DFT results

With r²SCAN, we obtain for C4 Cr2 Hf1 Ta1 in P2/m (remark: not the ground state) a longitudinal speed of sound in a polycrystal of 7.046 km/s, a transverse speed of sound in a polycrystal of 4.307 km/s and an elastic Debye temperature of 648.0 K. Calculations on Mo5 Nb2 W5 in P2/c (+1% biaxial strain in the (001) plane) with HSE yield a density of states within about 0.4 eV of the Fermi level of 0.374 states/eV per atom, an energy relative to the unstrained cell of 5.688 meV/atom and a mean in-plane stress, positive in tension of 5.565 GPa. Calculations on La2 O2 P2 Pd1 Zn1 in P$\bar{4}$m2 with TM yield a density of states within about 0.2 eV of the Fermi level of 0.447 states/eV per atom. With GGA-PBEsol, we obtain for sodium ferrate in Cmcm a lattice constant a of 5.773 Å, a lattice constant b of 9.204 Å, a lattice constant c of 7.158 Å, a density of 2.896 g/cm³ and a mean distance to the nearest neighbour of 1.845 Å. Experimentally, Na2FeO4 (Cmcm) has a = 5.675, b = 9.349, c = 7.16 Å (powder, diffraction cell quoted from ICSD 50478, on the paper's own axes). With MACE-MPA-0 (machine-learned potential), we obtain for KAuCl4 in C2/c a shear modulus (Hill average) of 3.74 GPa, a Young's modulus (Hill average) of 10.15 GPa, a Poisson's ratio (Hill average) of 0.356, a longitudinal speed of sound in a polycrystal of 2.215 km/s, a transverse speed of sound in a polycrystal of 1.046 km/s and an elastic Debye temperature of 112.1 K. Calculations on Ir3Ag2Cu2 in I4mm with SevenNet-l3i5 (machine-learned potential) yield a formation energy of 0.18 eV/atom. Calculations on MnRhTe in F-43m with r²SCAN yield a magnetic moment of 1.37 μB/atom. With GGA-PBEsol, we obtain for Hf1 N2 Ti1 in R$\bar{3}$m (at 4 GPa) a density of states within about 0.2 eV of the Fermi level of 0.380 states/eV per atom and a mean Fermi velocity of 6.780 10⁵ m/s. Calculations on FePt2Ni in P4/mmm (+4.5% shear strain between [110] and [001]) with r²SCAN yield a density of states within about 0.2 eV of the Fermi level of 0.569 states/eV per atom, a mean Fermi velocity of 4.421 10⁵ m/s, a spin polarisation near the Fermi level of -52.44 %, a largest spin moment on one atom of 3.493 μB, an energy relative to the unstrained cell of 10.74 meV/atom and a shear stress of 5.641 GPa. With HSE, we obtain for Au1 S4 Sn2 Y1 in P2/m (remark: doubtful: it includes the strain energy of another functional's geometry) a formation energy of -0.74 eV/atom. Calculations on tin ditelluride in P6$_3$mc (-1% biaxial strain in the (0001) plane) with HSE yield a calculated band gap of 0.00 eV. With GGA-PBEsol, we obtain for L10 NiFe in P4/mmm (+3% uniaxial strain along [100]) (remark: not the ground state) a density of states within about 0.4 eV of the Fermi level of 1.294 states/eV per atom, a largest spin moment on one atom of 2.413 μB, an energy relative to the unstrained cell of 7.143 meV/atom and a uniaxial stress, positive in tension of 6.713 GPa. As measured, unstrained NiFe (alloy, Fm-3m) has an ordered moment of 2.6 μB (for Fe, neutron diffuse scattering).